First-principles data

[PBE+D3(BJ)] Ta2NbMoSe8 [P3m1]: volumetric mass density = 7.832 g/cc, mean NN distance = 2.577 angstrom, lattice parameter a = 3.385 angstrom, cell length c = 25.26 angstrom, mean bond length between the Nb site and its 6 nearest neighbours = 2.586 angstrom
[PBEsol] Cu3Mn [Pmmm] (remark: not the ground state): volumetric mass density = 8.543 g/cc, mean NN distance = 2.539 angstrom, lattice parameter a = 2.602 angstrom, unit-cell edge length b = 3.515 angstrom, cell length c = 5.220 angstrom, mean bond length between the Mn site and its 12 nearest neighbours = 2.577 angstrom
[PBE] Fe3Al3Te4O4 [R3m]: volumetric mass density = 5.432 g/cc, mean NN distance = 2.141 angstrom, lattice parameter a = 6.905 angstrom, cell length c = 18.28 angstrom, mean bond length between the Te site and its 4 nearest neighbours = 2.838 angstrom
[PBEsol] thortveitite (Sc2Si2O7) [C2/m]: volumetric mass density = 3.402 g/cc, mean NN distance = 1.713 angstrom, lattice parameter a = 6.479 angstrom, unit-cell edge length b = 8.489 angstrom, cell length c = 4.695 angstrom, angle β between the conventional lattice vectors a and c = 102.7 ° [lab value: density 3.39 g/cm³, a = 6.503, b = 8.498, c = 4.682 Å (structure refinement, on the paper's own axes)]
[PBEsol] perovskite BaSnO3, -0.75% axial strain in the [110] direction: volumetric mass density = 7.231 g/cc, mean NN distance = 2.225 angstrom, smallest first-neighbour distance of oxygen = 2.056 angstrom, longest O–neighbour distance in the first coordination sphere = 2.065 angstrom, avg. transverse strain εT = 0.179 % [lab value: unstrained BaSnO3 (cubic, Pm-3m): density 7.24 g/cm³ (298 K)]
[r²SCAN] GaBP2 [P-3m1]: volumetric mass density = 4.080 g/cc, mean NN distance = 2.194 angstrom, lattice parameter a = 3.224 angstrom, cell length c = 12.88 angstrom, mean bond length between the Ga site and its 6 nearest neighbours = 2.544 angstrom
[PBE] body-centered cubic Ni: volumetric mass density = 8.892 g/cc, mean NN distance = 2.424 angstrom, lattice parameter a = 2.799 angstrom, closest interatomic contact involving nickel = 2.424 angstrom [lab value: Ni (Fm-3m): density 8.9 g/cm³ (fibre); Ni (Im-3m): a = 2.82 Å (film, 3.5 nm, grazing-angle XRD)]
[PBEsol] FeGa2Se4 [P-42m] (remark: not the ground state): volumetric mass density = 5.202 g/cc, mean NN distance = 2.402 angstrom, lattice parameter a = 5.408 angstrom, cell length c = 5.580 angstrom, mean bond length between the Se site and its 3 nearest neighbours = 2.418 angstrom